Within r²SCAN+rVV10, a (10-13)-oriented trigonal Hf2Ti3N4 surface in P-3m1, #164 is found to have a surface energy γ of 1.96 J/m2.

A neutral V_{N} center in orthorhombic Zr3CuN in Cmcm, #63 was studied in DFT (r2SCAN), where its change in net magnetic moment per vacancy equals 0.00 μ_B.

orthorhombic KBaPS4 in Pnma, #62 was studied in r²SCAN+U ΔSCF, scaled to measurement, where its estimated lowest 4f→5d absorption energy of Ce³⁺ equals 3.40 eV.

A neutral V_{W} center in hexagonal ordered W0.75Mo0.25Se2 in P-6m2, #187 was studied in r²SCAN+rVV10, where its change in net magnetic moment per vacancy equals 2.22 μ_B.

a (11-20)-oriented rhombohedral Ti2FeCoSb2 surface in R3m, #160 (slab: large) was studied in DFT (r2SCAN), where its r²SCAN adsorption energy of O equals -1.97 eV.

Within a Pourbaix diagram (r²SCAN, with tabulated energies of ions and oxides), orthorhombic TaPt2 in Cmcm, #63 (pH: 7) is found to have a Gibbs free energy relative to the stable Pourbaix phases at 1.23 V and pH 7 of 3.10 eV/atom, a fraction of non-O, non-H atoms dissolved or released as gas at pH 7 and 1.23 V of 0.00 % and a Pilling–Bedworth ratio for the O-containing solids formed at pH 7 and 1.23 V of 2.2.

tetragonal Ga4SnSb2Te in I-4, #82 was studied in hybrid DFT (HSE06), where its theoretical E_g (direct) equals 0.70 eV.

Within DFT (r2SCAN), interstitial He in YTiNi in P4/nmm is found to have an interstitial helium binding energy of -1.54 eV, an effective volume of one added helium atom of 3.8 Å^3 and a total magnetic moment of the cell with one extra He atom relative to the pristine cell of 0.00 μ_B.

monoclinic Sc5O2 in C2/m, #12 was studied in DFT (r2SCAN), where its ΔH_f equals -1.81 eV/atom.

Within DFT (r2SCAN), NaMn4N4 in I4/m is found to have a volume per atom of 10.8 Å^3/atom.

orthorhombic Sr2Ni2GeN in Immm, #71 was studied in r²SCAN+rVV10, where its ρ equals 5.56 g/cm3, its formation energy with respect to competing phases equals 3 meV per atom, its atomisation energy per atom equals 4.37 eV/atom and its N(E_F) equals 0.49 per eV per atom.

a (031)-oriented orthorhombic Mg8ZnN6 surface in C222, #21 was studied in DFT (r2SCAN), where its surface energy γ equals 0.73 J/m2.

monoclinic InSbS4 in P2/m, #10 was studied in r²SCAN+rVV10, where its ρ equals 4.38 g/cm3, its formation energy with respect to competing phases equals 66 meV per atom and its atomisation energy per atom equals 3.36 eV/atom.

rhombohedral Pt11ZrS24 in R-3, #148 was studied in r²SCAN+rVV10, where its ρ equals 7.14 g/cm3, its formation energy with respect to competing phases equals 27 meV per atom and its atomisation energy per atom equals 4.59 eV/atom.

The (130) surface of Zr3AlN in Cmcm was studied in DFT (r2SCAN) (remark: on (130), with the saddle 0.60 eV below the gas), where its H2O dissociation barrier starting from the gas-phase molecule at the r2SCAN level equals 0.00 eV.

Within DFT (r2SCAN), orthorhombic In3AsSe2 in Immm, #71 is found to have a ΔH_f of -0.48 eV/atom.

Within r²SCAN+rVV10, a (10-17)-oriented rhombohedral Ca2PI surface in R-3m, #166 is found to have a surface energy γ of 0.56 J/m2.

hexagonal Li3Cd3Sn in P6_3/m, #176 was studied in RPBE (remark: +0.09 eV and −0.88 eV on other faces), where its oxygen adsorption energy calculated with the RPBE functional equals -0.53 eV.

Within hybrid DFT (HSE06), Bi2GeTe4 in R-3m is found to have a theoretical E_g (direct) of 1.03 eV. Experimentally, it has a band gap of 0.19 eV (trigonal).

Within DFT (r2SCAN), tetragonal SrMn2As2 in I4/mmm, #139 is found to have a volume per atom of 21.8 Å^3/atom.

tetragonal silver iron disulfide (AgFeS2) in I-42d, #122 was studied in DFT (r2SCAN), where its formation energy of the most stable exchange antisite pair equals 1.46 eV.

Within r²SCAN+rVV10, rhombohedral Li2Mn3I8 in R-3m, #166 is found to have a bulk modulus B_0 of 22 GPa.

Hg3BeTe4 in I-42m was studied in DFT (r2SCAN), where its volume per atom equals 31.6 Å^3/atom.

a (112)-oriented tetragonal NbZn2Ga surface in P4/mmm, #123 was studied in r²SCAN+rVV10, where its surface energy γ equals 2.10 J/m2.